We ran PET-MAD-S 1.6 (machine-learned potential) on pyrite PtN2 (biaxial ε∥ = -1.5%, (111) plane) and found that its cell volume per atom is 9.2 Å³ per atom.
When YMn3Ga9 [C2/m] is calculated with DFT-r2SCAN (remark: doubtful), the cell volume per atom is 16.1 Å³ per atom.
We ran MACE-MPA-0 (machine-learned potential) on Al4FeTi3 [No. 123] and found that its formation energy from the elements is -0.38 eV per atom.
When D8m W5Si3 (biaxial ε∥ = +0.8%, (110) plane) is calculated with DFT-PBEsol, the theoretical energy band gap is 0.00 eV. Measurements on unstrained W5Si3 (I4/mcm) find a band gap of 0 eV (a metal, no gap).
We ran optB86b-vdW on Sn3CuAg8 [No. 156] (at p = 1 GPa) (remark: doubtful) and found that its mean density of states in a window of roughly ±0.4 eV centred on EF is 0.359 states/eV per atom.
When Al2AgPd6 [No. 69] (lattice fixed to that of Pd6CuAl2) is calculated with DFT-PBEsol, the elastic Debye temperature θD is 338.8 K.
When Hf4Si2CP [No. 164] is calculated with SevenNet-0 (machine-learned potential), the formation energy from the elements is -0.91 eV per atom.
We ran PET-OMAD-S+D3(BJ) (machine-learned potential) on Hg3Cd2Se2TeS2 [No. 6] (at p = 4.5 GPa) and found that its cell volume per atom is 23.9 Å³ per atom.
When SnGeS3 [No. 162] is calculated with r2SCAN+rVV10, the cell volume per atom is 22.9 Å³ per atom. Experimentally, SnGeS3 (P21/c) has a volume of 24.47 Å³/atom (diffraction).
We ran optPBE-vdW on CoP2O6 [No. 162] (remark: not the ground state) and found that its bulk elastic modulus is 185 GPa.
When a sheet of MgB12 is calculated with PET-OMat-S (machine-learned potential), the formation energy from the elements is 0.95 eV per atom.
When Ir2Ti3Ta3 [No. 155] is calculated with DFT-HSE06, the cell volume per atom is 16.1 Å³ per atom.
We ran DFT-HSE06 on Sc2GaN3 [No. 63] (biaxial ε∥ = +1.5%, (100) plane) and found that its theoretical energy band gap is 2.21 eV.
We ran DFT (LDA) on rhombohedral LaFeO3 [R-3c] (-1% uniaxial strain along [11-20]) and found that its mean density of states in a window of roughly ±0.2 eV centred on EF is 0.473 states/eV per atom, its spin polarization around the Fermi energy is -50.02 % and its highest spin magnetic moment among all atomic sites is 3.480 μ_B. In experiments on unstrained LaFeO3 (Pnma), the ordered moment is 4.65 μB (for Fe, 43 K, neutron powder diffraction).
We ran DFT (LDA) on GaCo2Fe [No. 123] and found that its mean density of states in a window of roughly ±0.2 eV centred on EF is 0.551 states/eV per atom, its avg. Fermi velocity vF is 3.303 10⁵ m/s, its spin polarization around the Fermi energy is 1.69 %, its G_Hill is 82.25 GPa, its Hill-averaged Young's modulus is 220.3 GPa and its elastic stiffness c11 is 374.3 GPa.
We ran DFT-r2SCAN on MnTlAgTe2 [No. 22] (at p = 0.5 GPa) and found that its net magnetization is 0.00 μ_B/atom.
When Ba4SbTe2I [I4/mmm] is calculated with LAK (remark: doubtful), the average electron effective mass is 0.38 m0.
When Ga3In5Te4Se4 [No. 156] is calculated with r2SCAN+D3(BJ), the formation energy from the elements is -0.50 eV per atom.
We ran TPSSh on HgCdBe6Se8 [No. 216] and found that its theoretical energy band gap is 2.62 eV.
When PdIr2Zr [No. 123] is calculated with DFT-r2SCAN, the bulk elastic modulus is 254 GPa.
We ran DFT-HSE06 on TlLaSeTe [No. 187] and found that its bulk elastic modulus is 33 GPa.
When Sn4Co [No. 68] (lattice fixed to that of AuSn4) is calculated with PBEsol+DMFT, the largest persistent d-electron local moment in the paramagnet is 0.213 μ_B, the largest instantaneous d-shell magnetic moment is 1.416 μ_B and the quasiparticle mass renormalisation is 1.241.
We ran DFT-HSE06 on ZnCrTi2 [No. 123] and found that its wavenumber of the lowest-lying optical phonon at the Brillouin zone centre (negative if imaginary) is 54.50 1/cm.
We ran r2SCAN+D3(BJ) on InSH [No. 6] (+2% strain applied along the [001] axis) and found that its average electron effective mass is 0.32 m0.